First-principles data

Within LDA, the (010) surface of Au3Ge2 (space group P-1) (10.5 Å film) is found to have a calculated band gap of 0.00 eV.
Sn2SrTe3 (space group Immm) was studied in r2SCAN, where its calculated band gap equals 0.84 eV.
Ga2Se5 (space group C2/m) was studied in HSE06+D3, where its calculated band gap equals 1.97 eV.
A (11-20)-oriented slab of Ag5Al (about 9 Å thick ({110} on the underlying cubic axes)) was studied in HISS, where its calculated band gap equals 0.00 eV.
Cd2MgS3 (space group Cmc2_1) was studied in HSE06, where its calculated band gap equals 2.93 eV.
As measured, MoTe2 (P63/mmc) has an optical gap of 1.1 eV (monolayer, direct). A 2D sheet of molybdenum(IV) telluride (space group P6_3mc) (1 layer) was studied in HSE06, where its calculated band gap equals 1.52 eV.
Within HSE12s, the (1 1 0) face of AsHf (space group Cmcm) (10.0 Å film) is found to have a calculated band gap of 0.00 eV.
The (1 1 0) face of Hf4Rh5Sc (space group P4/mmm) (9.2 Å film) was studied in r2SCAN+SOC, where its calculated band gap equals 0.00 eV.
Within PBEsol, the (1 0 0) face of BaBiLa (space group I4/mmm) (4.9 Å film) is found to have a calculated band gap of 0.00 eV.
SSe2TeZn4 (space group Pm) was studied in GW (G0W0@PBE), where its calculated band gap equals 1.79 eV.
The (0 0 1) face of moly disilicide (space group Pnma) (16.7 Å film) was studied in HISS, where its calculated band gap equals 0.00 eV.
The (0 1 0) face of Se3V2 (space group Cm) (5.2 Å film) was studied in r2SCAN, where its calculated band gap equals 0.00 eV.
The (11-20) face of GaHf2N (space group R-3m) (4.8 Å film) was studied in HSE06, where its calculated band gap equals 0.00 eV.
The (010) surface of Ta3W2Mo3 (space group Immm) (11.2 Å film) was studied in r2SCAN+SOC, where its calculated band gap equals 0.00 eV.
The (1 1 0) face of Fe2MgSc3 (space group P4/mmm) (11.0 Å film) was studied in HSE06, where its calculated band gap equals 0.00 eV.
K2S4SrZn2 (space group C2/m) was studied in HSE03, where its calculated band gap equals 2.97 eV.
Within HSE06, the (10-10) face of AlY4Zn3 (space group R-3m) (4.3 Å film) is found to have a calculated band gap of 0.00 eV.
Co2NiPd3Ti6 (space group Cmmm) was studied in PBEsol, where its calculated band gap equals 0.00 eV.
PtAl4Si (space group R-3m) was studied in HSE06, where its calculated band gap equals 0.00 eV.
Within HSE06, the (0 1 0) face of Al2Ge2Sr3 (space group Immm) (12.0 Å film) is found to have a calculated band gap of 0.00 eV.
Within HSE06, a (001) film of MnO2 (about 10 Å thick, with Se for the outermost O) is found to have a calculated band gap of 0.00 eV.
Within HSE06, the (1 0 0) face of IrSi3Y (space group I4mm) (4.2 Å film) is found to have a calculated band gap of 0.00 eV.
The (0001) face of Pt3Ti2Zn2 (space group R-3m) (13.2 Å film) was studied in HSE06, where its calculated band gap equals 0.00 eV.
In the lab, FeAs (Pnma) shows a band gap of 0 eV (metallic, no gap). MnP-type iron monoarsenide (space group Pnma) was studied in HSEsol (remark: not the ground state), where its calculated band gap equals 0.00 eV.
Within PBEsol+D3(BJ), the (101) surface of AuCu8 (space group I4/mmm) (9.9 Å film) is found to have a calculated band gap of 0.00 eV.
Within LDA, Hf3S3Se2Te (space group Cm) is found to have a calculated band gap of 0.00 eV.
The (0 1 0) face of CdHgSeTe (space group Pmc2_1) (7.7 Å film) was studied in HISS, where its calculated band gap equals 1.79 eV.
Within LDA, the (1 0 0) face of AuCuSn (space group I4/mmm) (8.2 Å film) is found to have a calculated band gap of 0.00 eV.
Within HSE06, Pd3Sr2 (space group Cmce) is found to have a calculated band gap of 0.00 eV.
Within HSE06, the (1 1 0) face of FeGaV2 (space group Ama2) (9.3 Å film) is found to have a calculated band gap of 0.00 eV.
The (1 0 0) face of Al2Mo2Ti (space group P4/mbm) (13.5 Å film) was studied in PBEsol, where its calculated band gap equals 0.00 eV.
In experiments on NiTi (phase not stated), the band gap is 0 eV (metallic, no gap). NiTi (space group P31m) was studied in WC, where its calculated band gap equals 0.00 eV.